Computed values

tetragonal CrPt6Sn in P4/mmm
functional: DFT (r2SCAN)
cell volume per atom: 15.7 A^3/atom

triclinic ordered InTe0.25Se0.25S0.5 in P1
functional: rev-vdW-DF2
cell volume per atom: 30.1 A^3/atom

Ti3Co2PtSi3 in Cm
functional: DFT (r2SCAN)
cell volume per atom: 14.7 A^3/atom

monoclinic CuNb13O33 in C2/m, (100) biaxial strain, ε = +1.5%
functional: DFT (r2SCAN)
cell volume per atom: 14.4 A^3/atom
lab value: unstrained CuNb13O33 (C2/m): volume 14.04 Å³/atom (294 K, diffraction)

orthorhombic ScAuGa in Imm2
functional: DFT (PBEsol)
cell volume per atom: 18.0 A^3/atom

rhombohedral MgZn6Se5Te2 in R3m
functional: DFT (PBEsol)
cell volume per atom: 24.5 A^3/atom

rhombohedral W3Ti2Si2C7 in R3m, at a pressure of 1.5 GPa
functional: DFT (r2SCAN)
cell volume per atom: 12.1 A^3/atom

Hg2ZnSTe2 in I-4m2
functional: vdW-DF2
cell volume per atom: 32.2 A^3/atom

orthorhombic ordered In0.75Ga0.25P0.75Sb0.25 in Amm2
functional: DFT (LDA)
cell volume per atom: 25.5 A^3/atom

monoclinic ordered Mg0.5Zn0.25Hg0.25Se in Cm, +2% [100] uniaxial strain
functional: BEEF-vdW
cell volume per atom: 27.7 A^3/atom

rhombohedral CaBi3Fe3TiO12 in R3
functional: MACE-MPA-0 (machine-learned potential)
cell volume per atom: 12.8 A^3/atom

hexagonal Ti2GaN in P63/mmc, -0.8% [1-100] uniaxial strain
functional: PET-MAD-S 1.6 (machine-learned potential)
cell volume per atom: 12.9 A^3/atom

orthorhombic dicalcium cuprate (Ca2CuO3) in Immm, at a pressure of 10 GPa
functional: DFT (PBEsol)
cell volume per atom: 11.3 A^3/atom
lab value: Ca2CuO3 (Immm) at ambient pressure: volume 12.56 Å³/atom (diffraction)

BePbN2 in I-42d
functional: hybrid DFT (HSE06)
cell volume per atom: 11.7 A^3/atom

hexagonal Hf2CSb in P63/mmc
functional: DFT (PBEsol)
cell volume per atom: 16.9 A^3/atom

tetragonal Ti4NiAg in P4/mmm, (110) biaxial strain, ε = +1%
functional: EAM (force field)
cell volume per atom: 16.8 A^3/atom